Fe2Rh [Fd-3m, #227]
functional: HISS
remark: doubtful; without LO-TO splitting
ω_max(Γ): 434 cm^-1

AuCu [Pm-3m, #221]
functional: OFR2
cell volume per atom: 14.3 A^3/atom
expt.: AuCu (P4/mmm): volume 14.39 Å³/atom (diffraction)

Pd2In2Sn [P-3m1, #164]
functional: PET-MAD-S 1.6 (machine-learned potential)
incompressibility: 82 GPa

NaBeSb [P63/mmc, #194]
functional: r2SCAN
cell volume per atom: 23.1 A^3/atom
expt.: volume 23.10 Å³/atom (diffraction)

LiSc2NbO6 [R3, #146], under biaxial strain of +3% in the (0001) plane
functional: PBEsol
cell volume per atom: 11.9 A^3/atom

YNiSb [P63/mmc, #194]
functional: HSE06
elastic constant C44: 48.59 GPa
Poisson's ratio (Hill): 0.304
aggregate compressional wave velocity VP: 4.654 km/s
transverse acoustic velocity vT in polycrystalline form: 2.469 km/s
Debye temperature derived from elastic moduli: 298.6 K

Sc3AuZn3Si2 [P-62m]
functional: PBEsol
room-temperature resistivity: 22.8 uOhm cm

TaRuIrAl [Pmmm, #47]
functional: r2SCAN
ΔEf: -0.70 eV per atom

Hf2N2Se [P63/mmc, #194]
functional: PBEsol
ΔEf: -1.82 eV per atom

B27 titanium monosilicide, +2.25% shear deformation between [100] and [010]
functional: PBEsol
DOS near EF (about ±0.2 eV): 0.299 states/eV per atom
E_strained − E_unstrained: 3.676 meV atom⁻¹
shear stress: 3.598 GPa

V2Nb2CN [P3m1, #156]
functional: PBEsol
DOS near EF (about ±0.2 eV): 0.464 states/eV per atom
Voigt–Reuss–Hill shear modulus: 114.4 GPa
E_Hill: 295.6 GPa
elastic constant C11: 440.6 GPa
elastic constant C12: 133.1 GPa
elastic constant C13: 137.0 GPa

AuCu2PSe4 [I-42m, #121], keeping the AgCu2PSe4 lattice
functional: HSE06
theoretical bandgap: 0.81 eV

In2Ga3P3As2 [R3m, #160], under biaxial strain of +0.5% in the (11-20) plane
functional: HSE06
theoretical direct band gap: 0.871 eV
E_strained − E_unstrained: 0.570 meV atom⁻¹
mean in-plane stress σ∥ (positive = tensile): 0.773 GPa

beta-lead dioxide, under biaxial strain of -2.4% in the (100) plane
functional: vdW-DF3-opt1
lowest ω_opt(Γ) (< 0 if imaginary): 83.10 cm^-1

Be2Cd2ZnHgS6 [Cm, #8]
functional: r2SCAN
cell volume per atom: 20.6 A^3/atom

MgVCl6 [R-3, #148]
functional: MACE-MPA-0 (machine-learned potential)
remark: without LO-TO splitting
ω_max(Γ): 319 cm^-1

Si3CGe2 [I-4m2, #119], -1.2% uniaxial strain parallel to [110]
functional: BLYP
DOS near EF (about ±0.2 eV): 0.050 states/eV per atom
E_strained − E_unstrained: 1.107 meV atom⁻¹
uniaxial stress σ (positive in tension): -1.571 GPa

Sc6Sn2C [Fm-3m, #225]
functional: SevenNet-0 (machine-learned potential)
incompressibility: 72 GPa

CoPdGe4 [R-3m, #166], ε_biax = -3% in the (0001) plane, all other strains zero
functional: PBEsol
remark: without LO-TO splitting
ω_max(Γ): 273 cm^-1

HfZrCoNi [Amm2], +1% biaxial strain in the (001) plane
functional: HSE06
DOS near EF (about ±0.2 eV): 0.641 states/eV per atom
average band velocity magnitude at EF: 3.481 10⁵ m/s
E_strained − E_unstrained: 2.128 meV atom⁻¹
mean in-plane stress σ∥ (positive = tensile): 1.998 GPa

W3MoS3Se5 [P3m1, #156], 4.5 GPa
functional: r2SCAN+D3(BJ)
remark: without LO-TO splitting
ω_max(Γ): 434 cm^-1

Cs2Hg3Hf2S8 [P-1, #2]
functional: r2SCAN
cell volume per atom: 30.2 A^3/atom

HfNi2Si2 [I4/mmm], +2% uniaxial strain along [001], other dimensions held
functional: MS-B86bl
theoretical bandgap: 0.00 eV

BeZnSn2P2As2 [P1, #1]
functional: r2SCAN
ΔEf: -0.27 eV per atom

LaNi4Zn [Cmmm, #65], keeping the LaPd4Zn lattice
functional: r2SCAN
mean nearest-neighbour distance: 2.646 angstrom
mean distance between the Ni site and its first-shell neighbors: 2.809 angstrom

Ta3P5 [Cmcm, #63], under biaxial strain of +1.5% in the (010) plane
functional: HISS+SOC
DOS near EF (about ±0.4 eV): 0.386 states/eV per atom
E_strained − E_unstrained: 5.441 meV atom⁻¹
mean in-plane stress σ∥ (positive = tensile): 2.891 GPa

RbAlPH [P63mc, #186]
functional: optPBE-vdW
theoretical bandgap: 2.31 eV

LaAlTa2O8 [P2/m, #10]
functional: RS-DDH
theoretical bandgap: 4.45 eV

Sr3Sc4O9 [R-3m, #166]
functional: LDA
directionally averaged hole effective mass (harmonic mean): 1.196 m_e

AgAuO2 [Cmcm, #63], keeping the NaAuO2 lattice
functional: AM05
DOS near EF (about ±0.2 eV): 0.070 states/eV per atom

MgMnPt2 [Pmmm], +0.75% uniaxial strain along [110]
functional: r2SCAN
net magnetic moment μ: 0.00 μB/atom

MgCdZn2Se2S2 [C2]
functional: HSE06
mass density: 4.313 g/cc
mean nearest-neighbour distance: 2.430 angstrom
unit cell dimension a: 12.88 angstrom
b-axis lattice constant: 5.709 angstrom
cell length c: 5.718 angstrom
angle between the a and c axes of the conventional cell: 116.3 deg